Calculated properties

MgZnO2 (P3m1), P3m1 order with 38% unlike pairs | rigid-ion Morse (force field) | average volume per atom 11.8 A^3/atom
Sc2AlN3 (Immm, #71), (001) in-plane biaxial strain of -1.5% | GGA-PBEsol | average volume per atom 10.1 A^3/atom
δ-TaN (Fm-3m, #225) | GGA-PBE | average volume per atom 10.8 A^3/atom; vs observed: TaN (P6/mmm): volume = 11.28 Å³/atom (diffraction)
SnSi7 (Amm2, #38) | r²SCAN | average volume per atom 21.7 A^3/atom
InGaSTe (Fmmm, #69) | DFT-LDA (remark: doubtful: the k-mesh, or the interpolation on it, may be too coarse) | average volume per atom 25.0 A^3/atom
SnHgTiTe4 (R3m, #160) | rVV10 | average volume per atom 31.1 A^3/atom
TlYTe2 (I4/mcm, #140) | rSCAN | average volume per atom 36.0 A^3/atom
SbTaSe4 (P-6m2), -1% biaxial strain in the (0001) plane | rev-vdW-DF2 | average volume per atom 24.4 A^3/atom
MgHgSe2 (P3m1, #156) | SevenNet-l3i5 (machine-learned potential) | average volume per atom 29.0 A^3/atom
SiGe (P3m1), +3% biaxial strain in the (11-20) plane | GGA-PBEsol | average volume per atom 22.5 A^3/atom
NdAuPb (P63/mmc) | SevenNet-0 (machine-learned potential) | average volume per atom 25.8 A^3/atom
CoIn2 (I4/mmm) | SevenNet-0 (machine-learned potential) | average volume per atom 18.8 A^3/atom; vs observed: CoIn2 (Fddd): volume = 18.46 Å³/atom (diffraction)